DFT results

GaCo2Y3 [P4/mmm, No. 123], -2.25% biaxial strain in the (001) plane, other dimensions held; r2SCAN (remark: doubtful); E_strain 11.88 meV/atom
Ru3CN2 [Amm2, No. 38]; r2SCAN (remark: without LO-TO splitting); highest Γ-point phonon frequency 677 cm^-1
GeHf2C3 [P3m1]; MACE-MPA-0 (machine-learned potential); shear modulus (VRH average) 38.78 GPa; Young's modulus (Voigt–Reuss–Hill average) 106.5 GPa; C11 193.2 GPa; C12 97.82 GPa; C13 103.5 GPa; C33 296.9 GPa
HgSn2Pb2S5 [Cm, No. 8]; PET-MAD-S 1.6 (machine-learned potential); mean atomic volume 25.9 Å³ per atom
AuCuBaF6 [C2, No. 5]; r2SCAN (remark: doubtful); electron band mass 3.19 m₀
Cu2SrBaS2F2 [P4mm, No. 99], +2.4% shear strain between [110] and [001]; DD-r²SCANH; theoretical E_g^dir 3.487 eV
tantalum diphosphide [Immm, No. 71]; r²SCAN+rVV10; N(E) within ~0.2 eV of E_F 0.118 states/eV per atom
Al3BN2P2 [P-4m2, No. 115]; r2SCAN; mean atomic volume 12.8 Å³ per atom
Zr3Se4Te2 [P-3m1, No. 164]; r²SCAN+rVV10 (remark: without LO-TO splitting); highest Γ-point phonon frequency 253 cm^-1
InPdTiMg [P4mm, No. 99], on the lattice of MgTiCuIn; r2SCAN; avg. NN distance r_NN 2.765 Å; mean bond length between the Pd site and its 12 nearest neighbours 2.822 Å
AgPdO2 [P63/mmc, No. 194]; MACE-MPA-0 (machine-learned potential); mean atomic volume 14.2 Å³ per atom
TbSF [P4/nmm, No. 129]; HSE06; theoretical E_gap 0.00 eV
chalcopyrite cadmium silicon phosphide, -1% biaxial strain in the (001) plane; r2SCAN; out-of-plane strain normal to (001) 1.198 %
GaBNP [P3m1, No. 156]; TASK; theoretical E_g^dir 0.996 eV
Te2O2I7Br [P1]; rVV10; ρ_calc 4.601 g/cm³; avg. NN distance r_NN 2.524 Å; a 8.027 Å; unit-cell edge length b 8.142 Å; c lattice constant 8.302 Å; mean bond length between the Te site and its 2 nearest neighbours 2.223 Å
cotunnite hafnium oxide, +2.4% biaxial strain in the (001) plane; evGW0@r²SCAN; theoretical E_gap 5.03 eV [measured: unstrained HfO2 (phase not stated): band gap = 5.9 eV]
BaZrS3 [R-3c]; vdW-DF-C09; formation energy per atom -2.19 eV atom⁻¹
GeIn2S2Te2 [R3m, No. 160], on the lattice of SnIn2S2Te2; optB88-vdW; N(E) within ~0.2 eV of E_F 0.308 states/eV per atom
cesium lead iodide [I4/mcm, No. 140]; PBEsol; mean atomic volume 47.1 Å³ per atom [measured: CsPbI3 (Pnma): volume = 44.51 Å³/atom (295 K, diffraction)]
GaAl3SrBaO8 [P3, No. 143]; r2SCAN (remark: doubtful: the cell and its end members may not have kept one structure); enthalpy of mixing ΔH_mix from the P-31m end members BaSrAl4O8 and BaSrGa4O8 1.107 meV/atom
Al2GaN3 [I-4m2, No. 119]; r2SCAN; a 3.124 Å; c lattice constant 13.21 Å; ρ_calc 4.269 g/cm³; avg. NN distance r_NN 1.900 Å; shortest Al–neighbor distance in the first coordination shell 1.889 Å; longest center-to-vertex distance in the Al coordination polyhedron 1.897 Å
Ag2CdGeTe2Se2 [C2]; r2SCAN; average bond length from Te to its 4 closest atoms 2.756 Å; average bond length from Se to its 4 closest atoms 2.596 Å
chalcopyrite silver aluminum sulfide; PET-OMAD-S (machine-learned potential) (remark: without LO-TO splitting); highest Γ-point phonon frequency 433 cm^-1
Ga2Al2Ti2Lu [Imm2, No. 44]; PET-OMAD-S (machine-learned potential); transverse acoustic velocity v_T in polycrystalline form 2.852 km s⁻¹; Debye temperature (elastic) 366.4 K
SnAg2MgS4 [P-42m, No. 111], -3% biaxial strain in the (001) plane; DSH; theoretical E_g^dir 2.266 eV
tungsten diphosphide [C2/m, No. 12], +1.5% uniaxial strain along [100]; r2SCAN (remark: without LO-TO splitting); highest Γ-point phonon frequency 466 cm^-1 [measured: unstrained WP2 (C2/m): highest zone-centre phonon = 508 cm⁻¹ (single crystal, Raman scattering)]
TiSi2-type titanium digermanide; PET-MAD-S 1.6 (machine-learned potential); mean atomic volume 15.9 Å³ per atom [measured: volume = 15.97 Å³/atom (diffraction)]
AlSc4N5 [I4/m, No. 87]; PBEsol; C33 408.2 GPa; C44 176.0 GPa; Voigt-Reuss-Hill Poisson ratio ν_VRH 0.202; longitudinal sound velocity v_l (polycrystalline) 10.02 km s⁻¹; transverse acoustic velocity v_T in polycrystalline form 6.119 km s⁻¹; Debye temperature (elastic) 914.4 K
InS [Pnnm], -3% biaxial strain in the (010) plane; r2SCAN; mean atomic volume 23.7 Å³ per atom [measured: unstrained InS (Pnnm): volume = 23.29 Å³/atom (diffraction)]
Ba2SH2 [P-3m1, No. 164], at 6 GPa; r2SCAN; wavenumber of the lowest-lying optical phonon at the Brillouin zone centre (negative if imaginary) 81.92 cm^-1; relative permittivity ε_r (electronic contribution, averaged over directions) 4.179; long-wavelength refractive index n_∞ averaged over polarisation directions 2.044; optical anisotropy Δn (n_e − n_o) 0.009
AlSr2AsO6 [Fm-3m, No. 225]; AFQMC; energy of cohesion 5.399 eV atom⁻¹
AlGa2PAs2 [Imm2, No. 44]; r2SCAN; formation energy per atom -0.54 eV atom⁻¹